Computed values

Within DFT (PBE), tetragonal Mo₂BaAs₂ (space group I4/mmm) is found to have an E_f of -0.5 eV per atom. Within DFT (PBEsol), fluorite-type platinum dialuminide is found to have a mean atomic volume of 17 Å³/atom. In the lab, it shows a volume of 17.20 Å³/atom (diffraction). Within DFT (r2SCAN), indium(III) phosphide (under biaxial strain of +3% in the (001) plane) (remark: without LO-TO splitting) is found to have a top zone-centre optical mode of 286 cm-1. As measured, unstrained InP (zinc blende, F-43m) has a highest zone-centre phonon of 305 cm⁻¹ (single crystal, 300 K, Raman scattering). Within RPBE, CuBiF4 (space group Cmmm) (remark: doubtful: it relaxed to a cell whose proportions differ from the given one's by over 8%; without LO-TO splitting) is found to have a top zone-centre optical mode of 391 cm-1. tetragonal Ba₂Mn₂Sb₃Bi (space group I4mm) was studied in DFT (PBE), where its E_f equals -0.5 eV per atom. Within DFT (PBEsol), Mg2ZnO3 (space group P-3m1) (+1.5% biaxial strain in the (0001) plane) is found to have a static dielectric constant κ of 15. hexagonal copper monoselenide (space group P6₃/mmc) (initialized in the NiAs-type phase) was studied in PBE+D3(BJ), where its density of electronic states g(E) within roughly 0.2 eV on either side of the Fermi level equals 0.569 states/eV per atom, its average v_F equals 6.206 10⁵ m/s and its E − E(P63/mmc) equals -6.07 meV/atom. Within DFT-LDA, rhombohedral Bi₂Ni₂TiSr (space group R3m) ((0001) biaxial strain, ε_∥ = +1.6%, ε_⊥ = 0) (remark: doubtful) is found to have a density of electronic states g(E) within roughly 0.2 eV on either side of the Fermi level of 0.239 states/eV per atom. rhombohedral BiSb₃Se₃Te₃ (space group R3m) was studied in r2SCAN+D4, where its calculated smallest direct gap equals 0.187 eV. tetragonal Al₂InAs₃ (space group I4̄m2) was studied in GFN1-xTB (tight binding) (remark: doubtful: it relaxed to a cell whose proportions differ from the given one's by over 8%), where its mean atomic volume equals 23 Å³/atom. Within PBE+D3(BJ), trigonal Sn₃HfS₈ (space group P3̄m1) is found to have a D_calc of 4.894 g/cc, a ⟨d_NN⟩ of 2.567 Å, a unit-cell parameter a of 7.314 Å, a c lattice constant of 5.794 Å and an average nearest-neighbor distance at the 3-coordinate S site of 2.577 Å. Within DFT (PBE), monoclinic Mo₅Nb₂Ti (space group Cm) (under biaxial strain of -1.6% in the (001) plane) is found to have a mean atomic volume of 16 Å³/atom. orthorhombic Zr₂CaSrO₆ (space group Imm2) was studied in HSE06@PBE, where its calculated smallest direct gap equals 5.666 eV. Within MACE-MPA-0 (machine-learned potential), monoclinic Ta₂Zn₂O₇ (space group C2/m) (remark: without LO-TO splitting) is found to have a top zone-centre optical mode of 872 cm-1. Within DFT (PBE), a freestanding sheet of niobium disulphide (+6% in-plane biaxial strain) (remark: without LO-TO splitting) is found to have a top zone-centre optical mode of 357 cm-1. tetragonal CuSnPF (space group P4/mmm) (under +3% shear between [001] and [100]) was studied in LAK, where its density of electronic states g(E) within roughly 0.2 eV on either side of the Fermi level equals 0.130 states/eV per atom. Within vdW-DF2, trigonal Ge₂Au₂Te₅ (space group P3̄m1) (0% unlike-species pairs, P3̄m1 ordering) (remark: doubtful: it includes the strain energy of another functional's geometry) is found to have an energy difference ΔE with respect to the P3̄m1 arrangement having 29% dissimilar-atom pairs of -3.186 meV/atom. Within AM05, MgZnO2 (space group Pmn21) (+1.6% biaxial strain in the (001) plane) is found to have a strain energy of 2.875 meV/atom and an average in-plane stress (tensile positive) of 2.337 GPa. Within revPBE, hcp Ni (space group P63/mmc) is found to have a mean atomic volume of 11 Å³/atom. In experiments on Ni (Fm-3m), the volume is 10.94 Å³/atom (293 K, diffraction). Within DFT (PBEsol), In3PAs2 (space group Imm2) is found to have a wavenumber of the lowest-lying optical phonon at the Brillouin zone centre (negative if imaginary) of 51.46 cm-1. Within DFT (PBE), Mn5Si3-type pentaniobium trisilicide (remark: doubtful: the average over energy may be far from the value at the Fermi level itself, and can even change the other way) is found to have a density of electronic states g(E) within roughly 0.4 eV on either side of the Fermi level of 0.704 states/eV per atom. tetragonal Al₂ScLaO₆ (space group I4̄2m) was studied in DFT (PBE), where its calculated band gap equals 3.1 eV. Within DFT (PBEsol), CdZnSe2 (space group P3m1) (remark: without LO-TO splitting) is found to have a top zone-centre optical mode of 209 cm-1. Within HSE06@PBE, LiBO2 (space group P21/c) (-1.5% biaxial strain in the (001) plane, other dimensions held) is found to have a calculated smallest direct gap of 7.606 eV. As measured, unstrained LiBO2 (P21/c) has an optical gap of 7.56 eV (vacuum-UV transmission cutoff). hexagonal PtCo (space group P6̄m2) (lattice fixed to that of CoCu) was studied in DFT (PBEsol), where its net magnetic moment μ equals 1.0 μB/atom. When unstrained PtCo (CuAu type, P4/mmm) is measured, the saturation moment per atom is 1 μB (0 K, ordered state). Within TPSS, orthorhombic TiWO₄ (space group Cmmm) (under biaxial strain of +1% in the (010) plane) is found to have a density of electronic states g(E) within roughly 0.2 eV on either side of the Fermi level of 0.610 states/eV per atom. monoclinic RePdSe₂Te₂ (space group Pm) was studied in AM05 (remark: doubtful: it includes the strain energy of another functional's geometry), where its E_f equals 0.0 eV per atom. Within hybrid DFT (HSE06), magnesia is found to have a calculated band gap of 6.6 eV. Experiment gives it a band gap of 7.8 eV (magnesia). Within DFT-LDA, trigonal Sc₅YN₆ (space group P3̄m1) is found to have a mean atomic volume of 11 Å³/atom. tetragonal copper cadmium germanium selenide was studied in DFT (r2SCAN), where its calculated band gap equals 0.2 eV. As measured, it has a band gap of 1.2 eV (α, stannite type). Within vdW-DF2, hexagonal CdSnS₂ (space group P6̄m2) (remark: doubtful: the gap is so narrow that the bands may be inverted) is found to have an orientationally averaged effective hole mass (harmonic average) of 0.919 m_e. trigonal Mg₄S₂SeTe (space group P3m1) was studied in DFT (PBE), where its D_calc equals 2.874 g/cc, its ⟨d_NN⟩ equals 2.529 Å, its unit-cell parameter a equals 4.215 Å, its c lattice constant equals 13.82 Å and its average nearest-neighbor distance at the 4-coordinate Mg site equals 2.590 Å.